DFT results

* LuPdZn<sub>2</sub> [Cmcm]: DFT-r2SCAN average volume per atom 17.5 A^3/atom
* Na<sub>3</sub>Cu<sub>7</sub>S<sub>7</sub> [R3m]: DFT-r2SCAN average volume per atom 17.0 A^3/atom
* LaTa<sub>2</sub> [Fd-3m]: DFT-PBE average volume per atom 23.2 A^3/atom
* CsMgP [P4/nmm]: r2SCAN+rVV10 average volume per atom 28.4 A^3/atom
* Mn<sub>3</sub>CrS<sub>4</sub> [I222]: r2SCAN+rVV10 average volume per atom 20.6 A^3/atom
* BeGaBS<sub>4</sub> [I-4]: HSEsol average volume per atom 16.1 A^3/atom
* CsAgHfF6 [P3m1]: DFT-r2SCAN average volume per atom 17.9 A^3/atom
* TlCu<sub>2</sub>InTe<sub>4</sub> [I-4]: DFT-r2SCAN average volume per atom 30.9 A^3/atom
* V<sub>2</sub>O<sub>5</sub> [Pnma]: r2SCAN+rVV10 average volume per atom 12.1 A^3/atom; vs experimental value: V2O5 (Pmmn): volume 12.91 Å³/atom (diffraction)
* GdGa<sub>2</sub> [P6/mmm]: DFT-PBE average volume per atom 21.7 A^3/atom; vs experimental value: volume 21.30 Å³/atom (diffraction)
* CsVSe<sub>2</sub> [P-1]: DFT-r2SCAN average volume per atom 34.7 A^3/atom
* LaSbTe [Pnma]: rev-vdW-DF2 average volume per atom 30.9 A^3/atom